PBE predicts that Al replacing Pb in Pb₂ScTaO₆ (Amm2, orthorhombic) (1 out of 6) has a theoretical widest gap near the Fermi level of 1.877 eV and a theoretical gap between filled and empty levels of 0.854 eV. PBEsol gives Ge replacing P (site 2 of 3) in InGa₅P₃As₃ (Pm, monoclinic) (1 out of 6) a theoretical widest gap near the Fermi level of 0.503 eV and a theoretical gap between filled and empty levels of 0.000 eV. PBEsol gives Na₂Be₃S₄ (P6̄m2, hexagonal) a theoretical widest gap near the Fermi level of 2.346 eV and a theoretical gap between filled and empty levels of 2.346 eV. PBEsol+D3 gives B replacing Si in ordered MgGe₀.₅Si₀.₅N₂ (P2₁, monoclinic) (1 out of 4) a theoretical widest gap near the Fermi level of 3.151 eV and a theoretical gap between filled and empty levels of 0.000 eV. GFN1-xTB (tight binding) predicts that Bi substituting for W in a sheet of WSe2 (1 in 12) (remark: doubtful) has a theoretical widest gap near the Fermi level of 0.643 eV. PBEsol gives GeSi3 (R3m) (remark: doubtful: the k-points may have missed a band edge, or a crossing of bands) a theoretical widest gap near the Fermi level of 0.498 eV and a theoretical gap between filled and empty levels of 0.498 eV. HSE06+D4 gives ordered Mg₀.₂₅Zn₀.₇₅O (Cm, monoclinic) a theoretical widest gap near the Fermi level of 2.923 eV and a theoretical gap between filled and empty levels of 2.923 eV. In the lab, Mg0.25Zn0.75O (alloy, P63mc) shows a band gap of 3.83 eV (film, optical absorption). GFN1-xTB (tight binding) predicts that a neutral Se vacancy (site 2 of 3) in ordered MoS₀.₅Se₁.₅ (P6̄m2, hexagonal) (simulation box of 36 atoms) (remark: doubtful: it relaxed to a cell whose proportions differ from the given one's by over 8%) has a theoretical widest gap near the Fermi level of 0.361 eV and a theoretical gap between filled and empty levels of 0.361 eV. PBEsol predicts that Ge replacing P (next to 3 Al and 1 Ga) in Ga₂AlP₂As (P3m1, trigonal) (1 out of 8) has a theoretical widest gap near the Fermi level of 0.774 eV and a theoretical gap between filled and empty levels of 0.000 eV. WC predicts that neutral Mg on the Zn site in ordered Mg₀.₅Zn₀.₅O (R3̄m, rhombohedral) (simulation box of 32 atoms) has a theoretical widest gap near the Fermi level of 2.313 eV and a theoretical gap between filled and empty levels of 2.313 eV. In experiments on Mg0.5Zn0.5O (alloy), the band gap is 4.5 eV (film, metastable solid solution). PBEsol gives Bi replacing Mg (site 3 of 3) in Mg₂ZnO₃ (P3̄m1, trigonal) (1 out of 16) a theoretical widest gap near the Fermi level of 1.639 eV and a theoretical gap between filled and empty levels of 0.000 eV. PBEsol predicts that ordered Ge₀.₂₅Si₀.₇₅O₂ (Cmmm, orthorhombic) has a theoretical widest gap near the Fermi level of 3.881 eV and a theoretical gap between filled and empty levels of 3.881 eV. LAK gives a neutral Te vacancy (site 3 of 3) in ordered WSe₀.₅Te₁.₅ (P3m1, trigonal) (simulation box of 24 atoms) a theoretical widest gap near the Fermi level of 0.326 eV and a theoretical gap between filled and empty levels of 0.326 eV. HSE06@PBE gives ordered In₀.₂₅Ga₀.₂₅Al₀.₅N (Cm, monoclinic) a theoretical widest gap near the Fermi level of 2.933 eV and a theoretical gap between filled and empty levels of 2.933 eV. PBEsol predicts that Sn substituting for In (site 1 of 2) in In2AlGaS6 (R3) (1 in 6) has a theoretical widest gap near the Fermi level of 0.635 eV and a theoretical gap between filled and empty levels of 0.000 eV. PBEsol gives a neutral Sb vacancy in K₂Sb₂ZrS₆ (P3̄, trigonal) (simulation box of 33 atoms) a theoretical widest gap near the Fermi level of 1.433 eV and a theoretical gap between filled and empty levels of 0.000 eV. PBE gives a neutral native O interstitial in CaCl2-type SiO₂ (+0.8% biaxial strain in the (100) plane, 24-atom supercell) a theoretical widest gap near the Fermi level of 5.078 eV and a theoretical gap between filled and empty levels of 5.078 eV. In the lab, undoped SiO2 (phase not stated) shows a band gap of 9.0 eV (indirect). HSE06@PBE gives a neutral O vacancy (site 2 of 4) in Sn2GeSiO8 (Cmm2) (24-atom cell) a theoretical widest gap near the Fermi level of 3.337 eV and a theoretical gap between filled and empty levels of 3.337 eV. r2SCAN+rVV10 predicts that ordered Sn₀.₃Ge₀.₄Si₀.₃ (P1, triclinic) has a theoretical widest gap near the Fermi level of 0.356 eV and a theoretical gap between filled and empty levels of 0.356 eV. PBE gives N replacing O (site 2 of 4) in ordered YTa₀.₅Nb₀.₅O₄ (C2, monoclinic) (x_N = 12.5%) a theoretical widest gap near the Fermi level of 2.432 eV and a theoretical gap between filled and empty levels of 0.519 eV. PBE0 predicts that Hf replacing Ta (site 1 of 2) in YLuTa₂O₈ (C2, monoclinic) (1 out of 4) (remark: doubtful: the moment doesn't fit the electron count, so bands are partly filled on this k-mesh) has a theoretical widest gap near the Fermi level of 4.916 eV, a theoretical gap between filled and empty levels of 0.000 eV, a net spin moment of the cell of 0.750 μB and a largest spin moment on one atom of 0.261 μB. HSEsol predicts that Cd replacing Al (site 1 of 2) in ordered Ga₀.₅Al₀.₅N (P3m1, trigonal) (1 out of 8) has a theoretical widest gap near the Fermi level of 2.631 eV, a theoretical gap between filled and empty levels of 0.000 eV and a largest spin moment on one atom of 0.229 μB. rSCAN gives ordered W₀.₅Mo₀.₅Se₁.₅S₀.₅ (P3m1, trigonal) a theoretical widest gap near the Fermi level of 0.798 eV and a theoretical gap between filled and empty levels of 0.798 eV. MS2 predicts that neutral Ta on the Sc site in ScTaO₄ (I4₁md, tetragonal) (simulation box of 36 atoms) (remark: doubtful: the moment doesn't fit the electron count, so bands are partly filled on this k-mesh) has a theoretical widest gap near the Fermi level of 3.046 eV and a theoretical gap between filled and empty levels of 0.000 eV. PBE predicts that Y replacing Sr in monazite-type SrCrO₄ (1 out of 4) has a theoretical widest gap near the Fermi level of 2.469 eV and a theoretical gap between filled and empty levels of 0.000 eV. When undoped SrCrO4 (monazite-type, P21/c) is measured, the band gap is 2.45 eV (optical absorption). HSE03 gives a neutral Cd vacancy (site 1 of 3) in Cd5ZnO6 (P-3m1) (36-atom cell) a theoretical widest gap near the Fermi level of 0.695 eV, a theoretical gap between filled and empty levels of 0.000 eV, a net spin moment of the cell of 2.005 μB and a largest spin moment on one atom of 0.205 μB. As measured, Cd5ZnO6 (alloy, Fm-3m) has a band gap of 1.09 eV (film, ARPES). PBEsol predicts that neutral In on the Al site in ordered In₀.₅Al₀.₅N (R3̄m, rhombohedral) (simulation box of 28 atoms) has a theoretical widest gap near the Fermi level of 1.841 eV and a theoretical gap between filled and empty levels of 1.841 eV. Measurements on In0.5Al0.5N (alloy, wurtzite, P63mc) find an optical gap of 2.56 eV (film, sputtered on sapphire, degenerate n-type 10^20-10^21 cm-3, Burstein-Moss shifted). HSEsol predicts that a sheet of ZnGa2S4 has a theoretical widest gap near the Fermi level of 2.282 eV and a theoretical gap between filled and empty levels of 2.282 eV. PBEsol predicts that Si replacing P in LiZnPS₄ (I4̄, tetragonal) (1 out of 5) has a theoretical widest gap near the Fermi level of 2.648 eV and a theoretical gap between filled and empty levels of 0.000 eV. As measured, undoped LiZnPS4 (I-4) has an optical gap of 3.38 eV (at an unstated temperature). HSE06+D3(BJ) gives Ga replacing Al (4-fold site) in Al₂NP (R3m, rhombohedral) (1 out of 26) a theoretical widest gap near the Fermi level of 0.222 eV and a theoretical gap between filled and empty levels of 0.222 eV. r²SCAN gives Al₃As₂Sb (P3m1, trigonal) a theoretical widest gap near the Fermi level of 0.845 eV and a theoretical gap between filled and empty levels of 0.845 eV. revTPSS gives Cd2ZrO4 (I41/amd) a theoretical widest gap near the Fermi level of 2.096 eV and a theoretical gap between filled and empty levels of 2.096 eV.